Computed values

[DFT-PBEsol] Ta2FeSi2 (P4/mbm, #127), at 6 GPa: average volume per atom = 13.7 Å³ per atom
[r²SCAN+rVV10] SnZnSeTe (R3m, #160): average volume per atom = 29.3 Å³ per atom
[DFT-r2SCAN] Sr2PdPt5Al4 (Cmmm, #65): average volume per atom = 18.3 Å³ per atom
[r²SCAN+rVV10] C2H2Cl4 (P21/c), at 2 GPa: average volume per atom = 15.5 Å³ per atom
[HSE06+D3(BJ)] 1T-NbS2: average volume per atom = 17.7 Å³ per atom
[PET-MAD-S 1.6 (machine-learned potential)] Mg3BN3 (P4/mmm), +1.5% biaxial strain in the (100) plane: average volume per atom = 11.0 Å³ per atom; vs experimental value: unstrained Mg3BN3 (P63/mmc): volume = 12.46 Å³/atom (diffraction)
[DFT-r2SCAN] Mg2Au5P2 (P4/mmm, #123): average volume per atom = 17.8 Å³ per atom
[DFT (LDA)] COS (R3m, #160), at 6 GPa: average volume per atom = 14.0 Å³ per atom
[N12] CoSb2O6 (P-31m): average volume per atom = 11.3 Å³ per atom; vs experimental value: CoSb2O6 (P42/mnm): volume = 11.14 Å³/atom (diffraction)
[rev-vdW-DF2] MoS2 (P-6m2, #187): average volume per atom = 18.5 Å³ per atom; vs experimental value: MoS2 (R3m): volume = 17.68 Å³/atom (diffraction)
[DFT-PBEsol] Rb2CaMgSb2 (Ima2, #46): average volume per atom = 36.5 Å³ per atom
[OFR2] V7Rh (I4/mmm, #139): average volume per atom = 13.0 Å³ per atom
[non-SCC DFTB (tight binding)] coesite (SiO2) (C2/c), -0.8% uniaxial strain along [001]: average volume per atom = 11.0 Å³ per atom; vs experimental value: unstrained SiO2 (C2/c): volume = 11.38 Å³/atom (diffraction)
[DFT-PBEsol] Ta3V3N10 (Amm2, #38): average volume per atom = 11.6 Å³ per atom
[MS2] TaAu3 (Pm-3m, #221): average volume per atom = 17.2 Å³ per atom
[DFT (LDA)] Ni5GaP (P4/mmm, #123), +2% biaxial strain in the (100) plane: average volume per atom = 11.0 Å³ per atom
[GFN1-xTB (tight binding)] Ge2Si5C (P3m1, #156), at 3 GPa: average volume per atom = 19.1 Å³ per atom
[PET-OMAD-S+D3(BJ) (machine-learned potential)] SbAs5S3Se6 (Cm, #8), -1.5% uniaxial strain along [100]: average volume per atom = 20.8 Å³ per atom
[MACE-MPA-0 (machine-learned potential)] B19 VPt (Pmma), +1.2% uniaxial strain along [100]: average volume per atom = 14.4 Å³ per atom; vs experimental value: unstrained VPt (P4/mmm): volume = 14.08 Å³/atom (diffraction)
[DFT-r2SCAN] CrIr3Ru2 (Amm2), -0.5% uniaxial strain along [010]: average volume per atom = 13.5 Å³ per atom
[DFT-HSE06] Mg2AlBiO6 (R3), +0.8% biaxial strain in the (0001) plane: average volume per atom = 10.6 Å³ per atom
[DFT (LDA)] Mg2CdI6 (C2/m, #12): average volume per atom = 32.8 Å³ per atom
[DFT-HSE06] Ag2Al2STe3 (P1), P1 order with 42% unlike pairs: average volume per atom = 28.2 Å³ per atom
[PET-OMat-S (machine-learned potential)] NiPt6In (P4/mmm, #123): average volume per atom = 15.6 Å³ per atom
[PET-OMat-S (machine-learned potential)] Pb3O4 (P42/mbc), -1.2% uniaxial strain along [110]: average volume per atom = 19.6 Å³ per atom; vs experimental value: unstrained Pb3O4 (P42/mbc): volume = 18.20 Å³/atom (293 K, diffraction)
[HSE06+D3(BJ)] C9H7P3 (P-1): average volume per atom = 12.9 Å³ per atom
[HSE06+D3] GeH3Cl (Cmc2_1, #36), at 1 GPa: average volume per atom = 15.1 Å³ per atom
[DFT-PBEsol] Ba2Pd2SeS3 (Pm, #6): average volume per atom = 25.4 Å³ per atom
[DFT-r2SCAN] Na3Sc3Ga2N6 (P-6): average volume per atom = 13.3 Å³ per atom
[DFT-r2SCAN] BaMg2P2 (I4/mmm, #139): average volume per atom = 24.0 Å³ per atom
[SevenNet-l3i5 (machine-learned potential)] ZnTe (P6_422, #181), at 4 GPa: average volume per atom = 24.9 Å³ per atom; vs experimental value: ZnTe (F-43m) at ambient pressure: volume = 28.08 Å³/atom (diffraction)
[GFN1-xTB (tight binding)] NaCl-type InAs: average volume per atom = 19.5 Å³ per atom; vs experimental value: InAs (F-43m): volume = 27.79 Å³/atom (diffraction)